Calculated properties

With GFN1-xTB (tight binding), we obtain for GeN4Si2 (Pm, #6) (+2% (001) biaxial strain) a cell volume per atom of 12.1 Å3/atom.
When FNa (Fm-3m) is measured, the formation enthalpy is -573.6 kJ/mol (villiaumite, 298 K). With RPBE, we obtain for rock-salt FNa a heat of formation of -2.79 eV per atom.
With DFT-LDA, we obtain for Bi2FeO6Sc (R3, #146) (remark: not the ground state; doubtful) an electron effective mass of 3.01 m_0.
With r2SCAN meta-GGA, we obtain for CsLuO8S2 (C2/m, #12) (+0.5% (100) biaxial strain) an electron effective mass of 0.56 m_0.
Calculations on Ba2O6SnZr (P4/mmm, #123) with SevenNet-0 (machine-learned potential) (remark: without LO-TO splitting) yield a highest phonon wavenumber at q = 0 (without LO–TO splitting) of 708 cm-1.
When MgN2Si (Pna21) at ambient pressure is measured, the band gap is 5.6 eV (X-ray emission and absorption). With r2SCAN meta-GGA, we obtain for chalcopyrite MgN2Si (external pressure of 2.5 GPa) a calculated Eg of 4.04 eV.
With EAM (force field), we obtain for AgW (Cmmm, #65) a cell volume per atom of 17.0 Å3/atom.
As measured, PbS (Fm-3m) has a volume of 26.06 Å³/atom (250 K, diffraction). Calculations on rock-salt PbS with DFT (PBEsol) yield a cell volume per atom of 25.7 Å3/atom.